First-principles data

crystal; symmetry; case; method; remark; result; expt.
SrCaAs2P4; P1; -; r2SCAN+D3(BJ); doubtful: it includes the strain energy of another functional's geometry; energy relative to the composition-weighted average of CaAsP2 and SrAsP2 in their P-1 forms 7.339 meV per atom; -
Cd7HgSe7Te; P3m1; -; MACE-MPA-0 (machine-learned potential); -; ΔHf -0.56 eV atom⁻¹; -
ordered NbS0.5Se1.5; P-6m2; substitutional Ta on the Nb site (TaNb) (site 1 of 3), 1 out of 12; rVV10; -; substitutional energy 0.07 eV; -
Sb3O4Cl; P2/c; neutral native Cl interstitial (Cl_i), 32-atom supercell, referenced to the pure elements; r²SCAN; -; formation energy E_f 1.73 eV; -
SiSbS3; R-3; -; HSE06+D3(BJ); -; "strong-absorption edge at α = 10 × 10⁴ cm⁻¹ 2.438 eV; reflectance at 589 nm 32.24 %; optical extinction coefficient at a wavelength of 589 nm 0.186; refractive index at a wavelength of 193 nm 1.459; optical extinction coefficient at a wavelength of 193 nm 1.857"; -
LiCd2GaS4; I-42m; neutral Ga vacancy (VGa), 32-atom supercell, referenced to the pure elements; GGA-PBEsol; -; formation energy E_f 6.28 eV; -
Sc5PdGa4; P4/mmm; neutral Ga vacancy (8-fold site), 40-atom cell, from the pure elements; r2SCAN+D3(BJ)-ATM; doubtful: it includes the strain energy of another functional's geometry; formation energy E_f 1.36 eV; -
Hf2MoSi2; P4/mbm; -; r²SCAN; -; "volumetric mass density 10.19 g/cm³; average nearest-neighbor distance ⟨dNN⟩ 2.541 Å; cell parameter a 6.655 Å; cell length c 3.747 Å; average distance d_avg from Mo to the 4 nearest atoms 2.620 Å"; -
Fe3Al2Si3; P-1; -; HSE; -; "cell parameter a 4.529 Å; b lattice parameter 6.246 Å; cell length c 7.356 Å"; a = 4.651, b = 6.326, c = 7.499 Å (X-ray diffraction, on the paper's own axes)
AuCu3In; C2/c; Pb substituting for In, 1 in 6; r²SCAN; -; "cell parameter a 6.973 Å; b lattice parameter 12.82 Å; cell length c 4.093 Å; ⟨dNN⟩ (dopant site, 13-fold coordination) 2.898 Å; volume change per atom 1.387 %"; -
FeNi6Ag; P4/mmm; substitutional Cr on the Fe site (CrFe), 1 out of 4; optPBE-vdW; -; highest spin moment of any atom 2.773 μB; -
FePt3; P4/mmm; substitutional Ir on the Pt site (IrPt) (site 2 of 2), 1 out of 24; r²SCAN; -; substitutional energy 0.46 eV; -
TaCo6Al5; Cmmm; neutral Co vacancy (8-fold site), 36-atom cell, from the pure elements; PET-OMat-S (machine-learned potential); -; formation energy E_f 1.20 eV; -
Pt3TeS2Se3; -; substitutional As on the Se site (AsSe) (site 3 of 3) in a sheet, 1 out of 9; WC; doubtful; E_vac − EF 5.09 eV; -
NbMo6; R-3; (10-10) slab, film thickness 6.8 Å; GGA-PBEsol; -; surface energy γ 3.31 J m⁻²; -
BaZnCr2O8; R-3; neutral Ba-on-Zn antisite (BaZn), 48-atom supercell, referenced to the pure elements; GGA-PBEsol; -; formation energy E_f -2.80 eV; -